DFT results

Task: estimate the r²SCAN result for chalcopyrite cadmium silicon diarsenide (I-42d).
Answer: static permittivity 14

Task: estimate the r2SCAN+rVV10 result for rocksalt zirconium(IV) carbide.
Answer: elastic constant C33 484 GPa, elastic constant C44 166 GPa and elastic constant C66 166 GPa
In the lab, it shows a C44 of 159.3 GPa (cubic, single crystal, 298 K).

Task: estimate the r²SCAN result for wurtzite-derived N₃PZn₂.
Answer: cohesive energy 4.00 eV per atom

Q: What does DD-r2SCANH with spin-orbit coupling give for orpiment (arsenious sulfide) (P2₁/c) (on the r2SCAN+rVV10 structure)?
A: The calculated band gap is 3.0 eV.
Measurements on it find a band gap of 2.5 eV (monoclinic).

Task: estimate the BEEF-vdW result for Ba₂GdInSe₅ (Cmc2₁).
Answer: lattice constant a 4.356 Å, lattice constant b 19.293 Å and lattice constant c 13.581 Å
Experiment gives it a = 4.269, b = 18.79, c = 13.269 Å (153 K, diffraction, on the paper's own axes).

Task: estimate the r2SCANh result for BaIn₂O₄ (P2₁/c).
Answer: volume 15 Å³ per atom
Measurements on it find a volume of 14.68 Å³/atom (diffraction).

Q: What does LDA give for monocalcium gallate (Pna2₁) (remark: of the electrons alone, at long wavelengths)?
A: The refractive index is 1.89 and the birefringence is 0.0483.
Measurements on CaGa2O4 (phase not stated) find a refractive index of 1.751 (at 589 nm, least principal value).

Q: What does GGA-PBEsol give for caesium nitrate (P3₁)?
A: The lattice constant a is 10.831 Å and the lattice constant c is 7.667 Å.
As measured, it has a = 10.902, c = 7.74 Å (diffraction).